Computed values

scandium trialuminide (space group Pm-3m, No. 221), (100) surface, outer planes as cut: AlSc/Al2/AlSc/Al2 at depths of 0.0/2.0/4.1/6.1 Å by rev-vdW-DF2 (remark: not checked against measurements) => work function 3.91 eV
titanium monosilicide (space group Pnma, No. 62), (210) surface, outer planes as cut: Si2/Si2/Ti2/Ti2 at depths of 0.0/1.6/1.8/2.3 Å, axes: 6.5 × 3.6 × 5.0 Å by r2SCAN+rVV10//rev-vdW-DF2 (remark: not checked against measurements) => work function 5.16 eV
niobium trialuminide (space group I4/mmm, No. 139), (103) surface, outer planes as cut: Nb/Al/Al/Al at depths of 0.0/0.6/1.2/1.7 Å, axes: 3.8 × 3.8 × 8.6 Å by r2SCAN+rVV10//rev-vdW-DF2 (remark: not checked against measurements) => work function 3.54 eV
molybdenum (110) surface with a quarter of its top-layer atoms replaced by bismuth by PBEsol (remark: the added element's arrangement is assumed) => work function 4.16 eV
NiSi2 (space group Fm-3m), (331) surface, outer planes as cut: Si/Si/Ni/Si at depths of 0.0/0.6/0.9/1.2 Å by r2SCAN+rVV10//rev-vdW-DF2 (remark: not checked against measurements) => work function 5.06 eV [experimental value: NiSi2 (Fm-3m): work function 5.03 eV]
tantalum (space group Im-3m, No. 229), (6 5 -1) face, unreconstructed, vicinal to (110) by RPBE on rescaled PBEsol geometries (remark: not checked against measurements) => work function 4.32 eV
IrSi (space group Pnma), (110) surface, outer planes as cut: Si/Ir2/Si/Si at depths of 0.0/0.5/1.0/1.4 Å, axes: 5.6 × 3.3 × 6.3 Å by optB88-vdW//rev-vdW-DF2 (remark: not checked against measurements) => work function 5.07 eV [experimental value: IrSi (Pnma): work function 5.08 eV (photoemission in UHV)]
RhSi (space group Pnma), (111) surface, outer planes as cut: Rh/Si/Rh/Si at depths of 0.0/0.8/1.0/1.1 Å, axes: 5.6 × 3.1 × 6.4 Å by r2SCAN+rVV10//rev-vdW-DF2 (remark: not checked against measurements) => work function 4.63 eV
Ir (space group Fm-3m), (401) surface, unreconstructed, vicinal to (100) by LDA on rescaled PBEsol geometries (remark: not checked against measurements) => work function 5.58 eV [experimental value: Ir (phase not stated): work function 5.4 eV (Richardson work function, thermionic emission)]
copper (100) surface with a quarter of its top-layer atoms replaced by manganese by PBEsol (remark: the added element's arrangement is assumed) => work function 4.43 eV
ruthenium (0001) surface with a quarter of its top-layer atoms replaced by lead by r2SCAN+rVV10 (remark: the slab's magnetism may be an artefact; the added element's arrangement is assumed) => work function 4.32 eV
nickel monosilicide (space group Pnma, No. 62), (010) surface, axes: 5.2 × 3.4 × 5.6 Å by rev-vdW-DF2 (remark: not checked against measurements) => work function 4.99 eV [experimental value: NiSi (Pnma): work function 4.82 eV]
WAl5 (space group P6_322, No. 182), (10-11) surface, outer planes as cut: Al/W/Al/Al at depths of 0.0/0.3/0.6/1.0 Å by RPBE//rev-vdW-DF2 (remark: not checked against measurements) => work function 3.95 eV
2 ML of pseudomorphic Ru on Pt(111) by RPBE (remark: the added element's arrangement is assumed) => work function 4.46 eV
molybdenum disilicide (space group I4/mmm, No. 139), (102) surface, outer planes as cut: Si/Si/Mo/Si at depths of 0.0/0.4/0.8/1.2 Å, axes: 3.2 × 3.2 × 7.9 Å by r2SCAN+rVV10//rev-vdW-DF2 (remark: not checked against measurements) => work function 5.16 eV [experimental value: MoSi2 (I4/mmm): work function 4.73 eV]
Mo5Si3 (space group I4/mcm), (100) surface, outer planes as cut: Si2/Mo2/Mo2Si2/Mo2 at depths of 0.0/0.9/1.6/2.4 Å, axes: 9.7 × 9.7 × 4.9 Å by optB88-vdW//rev-vdW-DF2 (remark: not checked against measurements) => work function 5.10 eV
Rh2Si (space group Pnma, No. 62), (102) surface, outer planes as cut: Rh/Si/Si2/Si at depths of 0.0/0.2/0.4/0.6 Å, axes: 5.5 × 3.9 × 7.4 Å by rev-vdW-DF2 (remark: not checked against measurements) => work function 5.02 eV
HfSi (space group Pnma), (210) surface, outer planes as cut: Hf2/Si2/Si2/Hf2 at depths of 0.0/0.2/1.9/2.0 Å, axes: 6.9 × 3.8 × 5.2 Å by optB88-vdW//rev-vdW-DF2 (remark: not checked against measurements) => work function 3.95 eV
titanium nitride (space group Fm-3m, No. 225), (113) surface, unreconstructed, vicinal to N-ended (111), second lowest-energy edge termination in PBEsol at midway chemical potentials, whose least coordinated atom is Ti with 3 neighbours, with 1.3 fewer N atoms per period than the crystal and its terraces would have by RPBE on rescaled PBEsol geometries (remark: not checked against measurements) => work function 3.22 eV [experimental value: TiN (Fm-3m): work function 4.6 eV]
cobalt disilicide, (335) surface, fluorite structure, unreconstructed, terrace ending in a whole Si-Co-Si layer, vicinal to (111), second lowest-energy edge termination in PBEsol at midway chemical potentials, whose least coordinated atom is Si with 5 neighbours, stoichiometric by LDA on rescaled PBEsol geometries (remark: not checked against measurements) => work function 5.09 eV
Rh (space group Fm-3m), (110) surface, 16.1 Å slab, relaxed in the 1×1 cell, cut between atomic planes 1.34 Å apart by r2SCAN (remark: r2SCAN probably overstates the clean faces' magnetism) => work function 4.50 eV [experimental value: work function 4.8 eV ((110) face)]
vanadium trialuminide (space group I4/mmm, No. 139), (213) surface, outer planes as cut: Al/V/Al/Al at depths of 0.0/0.4/0.7/1.1 Å, axes: 3.8 × 3.8 × 8.3 Å by optB88-vdW//rev-vdW-DF2 (remark: not checked against measurements) => work function 4.40 eV
tungsten (110) surface with a quarter of its top-layer atoms replaced by molybdenum by PBEsol (remark: the added element's arrangement is assumed) => work function 4.84 eV
tantalum disilicide (space group P6_422, No. 181), (10-12) surface, outer planes as cut: Ta/Ta/Si/Si at depths of 0.0/0.4/0.5/0.8 Å by optB88-vdW//rev-vdW-DF2 (remark: not checked against measurements; the surface reconstructs far from this termination) => work function 4.31 eV [experimental value: TaSi2 (P6222): work function 4.71 eV (298 K)]